Simulation summary

## MnAl (#221), lattice parameters set to MnRh values
LDA results
remark: without LO-TO splitting
highest phonon wavenumber at q = 0 (without LO–TO splitting): 313 cm-1

## GeBiSb3S7 (#156)
rVV10 results
reciprocal of the direction-averaged inverse hole effective mass: 0.390 m0

## orthorhombic MgSiN2 (#33), (010) biaxial strain, ε = +3%
PBEsol results
unit-cell edge length a: 5.435 Å
b: 6.320 Å
cell parameter along the c axis: 5.144 Å
D_calc: 3.023 g/cc
mean nearest-neighbor separation: 1.840 Å
shortest bond length from Mg to its first coordination sphere: 2.085 Å
observed: MgSiN2 (Pna21): a = 5.271, b = 6.469, c = 4.984 Å (10 K, time-of-flight neutron powder diffraction, on the paper's own axes); unstrained MgSiN2 (Pna21): density = 3.12 g/cm³ (X-ray density, X-ray powder diffraction)

## TiO2(B) (#12), under uniaxial strain of +3.6% in the [010] direction
PBE results
maximum distance from O to its first-shell neighbors: 2.135 Å
⟨ε_⊥⟩: -1.021 %